Computed values

[r²SCAN] Mn2Fe8C in Cmmm: bulk modulus B0 = 155 GPa
[r²SCAN] Th3NiRu2 in Cmcm: magnetic moment per atom = 0.0 Bohr magnetons per atom
[r²SCAN+U] K2Co5O9 in C2/m: mean atomic volume = 12 Å3/atom
[r²SCAN] Hf6Ni8Be15 in Fm-3m: magnetic moment per atom = 0.0 Bohr magnetons per atom
[r²SCAN+U] Co7O8 in I-4m2: largest site-resolved magnetic moment = 2.72 μB, volume magnetization μ0M = 0.44 T, energy of the lowest non-ferromagnetic order relative to the ferromagnetic state = -110 meV per magnetic atom
[PBE] BaCuSn in P4/nmm: magnetic moment per atom = 0.0 Bohr magnetons per atom
[PBE] rhombohedral AgBiSe2 in R-3m: mean atomic volume = 25 Å3/atom; vs expt.: volume = 24.77 Å³/atom (diffraction)
[r²SCAN] CoBe4Al in F-43m: magnetic moment per atom = 0.0 Bohr magnetons per atom
[PBE] Li4SbO5 in P-1: magnetic moment per atom = 0.1 Bohr magnetons per atom
[r²SCAN] KPmF4 in P4/mmm: formation energy from the elements = -4.0 eV atom⁻¹
[r²SCAN+U] MnTc2O4 in Fd-3m: largest site-resolved magnetic moment = 3.95 μB, volume magnetization μ0M = 0.14 T, absolute spin polarisation at the Fermi level = 100 %, energy of the lowest non-ferromagnetic order relative to the ferromagnetic state = -51 meV per magnetic atom
[HSE06] GdCmO3 in P3m1: calculated energy gap = 4.8 eV
[r²SCAN+rVV10] InAlSb2 in P-4m2: ρ = 5.04 g/cm³, ΔE vs. competing phases = 7 meV per atom, cohesive energy = 3.21 eV atom⁻¹
[HSE06] KCoF4 in Cmcm: largest site-resolved magnetic moment = 3.15 μB, volume magnetization μ0M = 0.00 T, energy of the lowest non-ferromagnetic order relative to the ferromagnetic state = -98 meV per magnetic atom
[r²SCAN] Na5Li(O2)3 in P-6m2: ρ = 2.58 g/cm³, cohesive energy = 3.22 eV atom⁻¹
[r²SCAN] Sr2WO5 in P21/m: calculated Eg (direct) = 3.16 eV; vs expt.: Sr2WO5 (Pna21): band gap = 4.0 eV (powder, UV-vis diffuse reflectance)